Calculations on Zn₂SnO₄ (zinc orthostannate) (Imma, #74) with PET-OMAD-S (machine-learned potential) yield an average volume per atom of 12 Å^3/atom.
With rVV10, we obtain for S3 Si2 (R3̄m, #166) an average volume per atom of 18 Å^3/atom.
With EAM (force field), we obtain for NiPt2Au9 (C2/m) (-1.5% biaxial strain in the (001) plane) an average volume per atom of 16 Å^3/atom.
Calculations on Li2MgBr4 (Cmmm) with LAK yield an average volume per atom of 24 Å^3/atom.
Calculations on LaRu2In2C (P4/mmm) with PBEsol yield an average volume per atom of 18 Å^3/atom.
With BEEF-vdW, we obtain for Bi2 Ca1 Hf1 O6 (R3, #146) (biaxially strained by -2.4% in the (0001) plane) an average volume per atom of 15 Å^3/atom.
With rVV10, we obtain for Cl1 S1 Y1 (Pmmn, #59) an average volume per atom of 27 Å^3/atom.
Calculations on Ga5P4Sb (Cm) with r2SCAN+D3(BJ) yield an average volume per atom of 21 Å^3/atom.
With r²SCAN, we obtain for Ir1 La1 Si1 (P4/nmm, #129) an average volume per atom of 22 Å^3/atom. In the lab, Ir1 La1 Si1 (P213) shows a volume of 21.47 Å³/atom (diffraction).
With PBEsol+D3(BJ), we obtain for Al1 Ga2 N1 P2 (I4̄m2, #119) an average volume per atom of 17 Å^3/atom.
Calculations on S1 Sn1 Te1 (I2₁2₁2₁, #24) with LDA (remark: doubtful: it relaxed to a cell whose proportions differ from the given one's by over 8%) yield an average volume per atom of 30 Å^3/atom.
Calculations on Cu1 Ni4 Sc1 (F4̄3m, #216) with TM yield an average volume per atom of 12 Å^3/atom.
With PBEsol, we obtain for Ag1 Pt2 (I4/mmm, #139) an average volume per atom of 15 Å^3/atom.
Calculations on HgZn3S2Se2 (Pm) (+3% uniaxial strain along [100]) with MACE-MPA-0 (machine-learned potential) yield an average volume per atom of 24 Å^3/atom.
Calculations on Cu1 Ga1 Ir2 (Fm3̄m, #225) with PET-OMat-S (machine-learned potential) yield an average volume per atom of 14 Å^3/atom.
With r2SCAN+SOC, we obtain for Fr1 Lu1 Se2 (P6₃/mmc, #194) an average volume per atom of 32 Å^3/atom.